Task: estimate the LDA result for ordered Cd0.25Zn0.75Se0.5Te0.5 [Pm] (-3.6% biaxial strain in (010), no Poisson relaxation) (remark: doubtful: the result may owe much to the strain of another method's geometry).
Answer: calculated lowest direct bandgap 0.476 eV

Q: What does GW (G0W0@HSE06) give for Li2SiS3 [Cmc2_1] (P = 4 GPa)?
A: The calculated lowest direct bandgap is 5.376 eV.

Q: What does SOGGA give for B2NP [R3m] (+1.5% biaxial strain in (0001), no Poisson relaxation) (remark: doubtful: the gap is so narrow that the bands may be crossed or inverted)?
A: The calculated lowest direct bandgap is 1.164 eV.

Task: estimate the PBEsol result for Cs2AgI [R3m].
Answer: calculated lowest direct bandgap 1.987 eV

Q: What does B3PW91 give for Al3PAsSb [C222] (uniaxially strained by -3% along [010], zero transverse strain)?
A: The calculated lowest direct bandgap is 2.194 eV.

Task: estimate the HSE06 result for CdZn3Se2STe [Cm].
Answer: calculated lowest direct bandgap 1.802 eV and hole effective mass (harmonic mean over directions) 0.310 m0

Task: estimate the HSE12 result for YHBrI [R3m].
Answer: calculated lowest direct bandgap 4.530 eV

Q: What does rSCAN give for CuPt-ordered InAlP2 [R3m] (at 6 GPa)?
A: The calculated lowest direct bandgap is 2.486 eV.
Experiment gives Al0.5In0.5P (alloy, F-43m) a smallest direct gap of 2.61 eV (film, 6e+17 carriers per cm³, p-type cladding layer in laser structure, photoreflectance).

Task: estimate the GW (G0W0@PBEsol) result for ZnP2 (zinc diphosphide) [I4_122].
Answer: calculated lowest direct bandgap 2.538 eV
In the lab, ZnP2 (P43212) shows a smallest direct gap of 2.46 eV (at an unstated temperature).

Task: estimate the TASK result for Rb2NaInF6 [I4/m] (+2.4% (110) biaxial strain).
Answer: calculated lowest direct bandgap 8.332 eV

Task: estimate the SOGGA result for Rb2CaMgAs2 [P-4m2] (keeping the Rb2CaMgSb2 lattice).
Answer: calculated lowest direct bandgap 0.722 eV

Task: estimate the DD-PBE0 result for C4F12P2 [P-1] (at 1.5 GPa).
Answer: calculated lowest direct bandgap 7.305 eV

Task: estimate the r2SCAN+D3(BJ) result for In2GaSb3 [Imm2] (remark: doubtful: the gap is so narrow that the bands may be crossed or inverted).
Answer: calculated lowest direct bandgap 0.048 eV

Task: estimate the rSCAN result for ScGa2N3 [Imm2].
Answer: calculated lowest direct bandgap 3.111 eV

Q: What does HSE06 give for ordered GaP0.4As0.2Sb0.4 [I-4m2]?
A: The calculated lowest direct bandgap is 1.025 eV and the hole effective mass (harmonic mean over directions) is 0.152 m0.

Q: What does HSE06 give for Mg2HgZn5Se8 [P3m1] (-1.5% uniaxial strain along [11-20])?
A: The calculated lowest direct bandgap is 1.467 eV, the E_strain is 1.142 meV atom⁻¹ and the uniaxial tensile stress (negative in compression) is -0.990 GPa.

Q: What does DD-RSH-CAM give for ZrGeO4 (zirconium germanate) [I-4m2] (keeping the ZrSnO4 lattice)?
A: The calculated lowest direct bandgap is 5.273 eV.

Q: What does r2SCANh give for CaIn2O4 [Cmcm] (+0.5% biaxial strain in the (100) plane)?
A: The calculated lowest direct bandgap is 3.247 eV, the E_strain is 0.663 meV atom⁻¹ and the average in-plane normal stress (+ tensile, − compressive) is 1.686 GPa.
Experiment gives unstrained CaIn2O4 (Pnma) a band gap of 3.2 eV (powder, approximate, RuO2-loaded photocatalyst).

Q: What does HISS+SOC give for ordered Cd0.25Hg0.5Zn0.25S [Cm] (-1.5% uniaxial deformation along [100])?
A: The calculated lowest direct bandgap is 1.831 eV, the E_strain is 1.385 meV atom⁻¹ and the uniaxial tensile stress (negative in compression) is -1.242 GPa.

Q: What does M05-2X give for Al3PAs2 [I-4m2] (+1% (001) biaxial strain)?
A: The calculated lowest direct bandgap is 4.553 eV.

Task: estimate the revPBE0 result for ordered Cd0.25Hg0.75Te [Amm2].
Answer: calculated lowest direct bandgap 0.862 eV

Q: What does HSE06 give for ZrSiO4 [I41/amd]?
A: The calculated lowest direct bandgap is 6.731 eV.

Q: What does r²SCAN give for MgAl2SnO6 [R3] (+1.5% biaxial strain in (0001), no Poisson relaxation)?
A: The calculated lowest direct bandgap is 3.977 eV.

Q: What does LDA give for ordered KLiCdSe1.5S0.5 [C2]?
A: The calculated lowest direct bandgap is 1.362 eV.